First-principles data

Task: estimate the r2SCAN meta-GGA result for SrCuO2 [Cmcm, #63] (-2% [010] uniaxial strain).
Answer: calculated band-gap energy 0.00 eV
As measured, unstrained SrCuO2 (Cmcm) has a band gap of 1.42 eV (single crystal, 300 K, polarized absorption).

Q: What does GGA-PBEsol give for AuMnS2 [C2/c]?
A: The density of electronic states g(E) within roughly 0.2 eV on either side of the Fermi level is 0.427 states/eV per atom, the spin polarization near the Fermi level is -37.72 % and the highest spin magnetic moment among all atomic sites is 2.102 μB.

Q: What does r2SCAN meta-GGA give for BT2 (BaTi2O5) [Pnma, #62] (-0.75% biaxial strain parallel to (100))?
A: The electron effective mass m* is 2.01 m₀.

Q: What does HSE06 hybrid DFT give for B6As5Sb [Cm, #8] (+1% biaxial strain parallel to (001))?
A: The cell parameter a is 18.00 angstrom, the lattice constant b is 3.462 angstrom, the cell parameter along the c axis is 5.932 angstrom, the density is 5.360 g/cm^3, the average distance from each atom to its closest neighbor is 2.083 angstrom and the min. As–1NN distance is 2.035 angstrom.